[GGA-PBE] TiS in P-6m2, (11-20) surface, 4.9 Å film: electronic density of states near the Fermi level (within about 0.2 eV) = 1.037 states/eV per atom
[GGA-PBEsol] AlNbN₂ (112̄0) surface in R3̄m, #166, thickness t = 5.8 Å: electronic density of states near the Fermi level (within about 0.2 eV) = 0.463 states/eV per atom
[GGA-PBEsol] Ta₃VO₁₀ in Pm, #6, nitrogen incorporated on the oxygen sublattice (N_O) (site 10 of 10), 10% N doping: lattice parameter a = 3.904 Å, cell length b = 3.788 Å, c lattice constant = 12.72 Å, mean dopant–neighbour distance over the 2 closest atoms = 1.976 Å, change in cell volume per atom = 0.924 %
[GGA-PBE] MgCuAs in P4/nmm, #129, platinum incorporated on the copper sublattice (PtCu), 1 out of 8: ΔE_sub = -0.50 eV
[GGA-PBE] LaMg₂In₉ in P3̄m1, #164: electronic density of states near the Fermi level (within about 0.4 eV) = 0.557 states/eV per atom, max. Γ phonon freq. (computed cell) = 147.0 1/cm, excess enthalpy over a mechanical mixture of Pm3̄m LaIn₃ and Pm3̄m MgIn₃ = 43.40 meV atom⁻¹
[r²SCAN+D3(BJ)] InSbSeTe₂ in R3m, #160, sheet, 2 monolayers: CBM effective mass = 0.30 m0
[LDA] HfTiTaN₃ (112̄0) surface in P3m1, #156, thickness t = 6.1 Å: mean nearest-neighbor separation = 2.033 Å, vertical distance between the film's topmost and bottommost nuclei = 4.644 Å, minimum interatomic distance = 1.940 Å
[LDA] MgZnO₂ in Ima2, #46, neutral oxygen vacancy (VO) (next to 2 Mg and 2 Zn), simulation box of 32 atoms: calculated maximum bandgap in the neighbourhood of the Fermi energy = 1.391 eV, calculated HOMO-LUMO gap = 1.391 eV [expt.: Mg0.5Zn0.5O (alloy): band gap = 4.5 eV (film)]
[MACE-MPA-0+D3(BJ) (machine-learned potential)] Bi3SbTe6 in Cm, neutral Bi-on-Te antisite (site 4 of 6), 30-atom cell, from the pure elements: defect formation enthalpy ΔHf = 0.54 eV
[GGA-PBE] Ta₃Mn₃Sb₂ in Pmm2, #25, neutral antisite manganese on the antimony sublattice (MnSb) (site 1 of 2), simulation box of 32 atoms: average nearest-neighbor outward relaxation at the defect site = -0.126 Å, displacement d_max of the most displaced host atom = 0.251 Å
[GGA-PBEsol] ScIn₃Ga₂N₆ in Cm, #8: volume = 13.9 Å³/atom
[GGA-PBE] Hf4CN3 in Pm-3m: electronic density of states near the Fermi level (within about 0.4 eV) = 0.283 states/eV per atom
[r²SCAN] ZrTaSi₂ in R3̄m, #166: electronic density of states near the Fermi level (within about 0.4 eV) = 0.480 states/eV per atom
[WC] fcc Ir in Fm-3m, (001) surface, 17.3 Å film: calculated Eg = 0.00 eV [expt.: bulk Ir (Fm-3m): band gap = 0 eV (a metal, no gap)]
[GGA-PBEsol] NbW (100) surface in Cmmm, #65, thickness t = 9.6 Å: mean nearest-neighbor separation = 2.693 Å, vertical distance between the film's topmost and bottommost nuclei = 7.962 Å, minimum interatomic distance = 2.625 Å
[GGA-PBEsol] HfTiO₄ in C2, #5: minimum interatomic distance = 1.892 Å